Simulation summary

At the SevenNet-0 (machine-learned potential) level, tetragonal Pd$_{5}$GaP in P4/mmm, #123 shows a V/N of 15.2 Å³/atom.
At the PET-OMat-S (machine-learned potential) level, CsK3AuCl3 in Pm-3m (-3% biaxial strain in the (111) plane) shows a V/N of 36.9 Å³/atom.
According to r²SCAN+D3(BJ), monoclinic Ti$_{2}$HgCl$_{4}$ in C2/m, #12 (pressure: 1.5 GPa) has a V/N of 22.6 Å³/atom.
According to PBEsol+D3, Ga7AlS8 in P3m1 has a V/N of 21.0 Å³/atom.
According to DFT (PBEsol), orthorhombic InS in Pnnm, #58 (remark: doubtful: it relaxed to a cell whose proportions differ from the given one's by over 8%) has a V/N of 22.9 Å³/atom. As measured, it has a volume of 23.29 Å³/atom (diffraction).
At the PET-MAD-S 1.6 (machine-learned potential) level, monoclinic GeSiN$_{2}$O in Cm, #8 (biaxial ε$_{∥}$ = +1.5%, (001) plane) shows a V/N of 13.1 Å³/atom.
At the r2SCAN meta-GGA level, AgI in Fm-3m shows a V/N of 28.7 Å³/atom. When AgI (P6mm) is measured, the volume is 34.45 Å³/atom (diffraction).
According to PET-OMat-S (machine-learned potential), Ba2MgS3 in P-3m1 has a V/N of 27.8 Å³/atom.
According to r2SCAN meta-GGA, tetragonal CaCoRuGe$_{2}$ in I-4m2, #119 has a V/N of 17.1 Å³/atom.
At the r2SCAN meta-GGA level, HfO2 in Pbcn (remark: doubtful: two programs disagree under PBEsol) shows a V/N of 12.3 Å³/atom. As measured, HfO2 (P21/c) has a volume of 11.53 Å³/atom (diffraction).
At the r2SCAN meta-GGA level, orthorhombic V$_{4}$NiPd in Cmmm, #65 (biaxial ε$_{∥}$ = +1.5%, (001) plane) shows a V/N of 13.0 Å³/atom.
According to DFT-LDA, monoclinic PtAgCu$_{2}$ in P2/m, #10 has a V/N of 13.4 Å³/atom.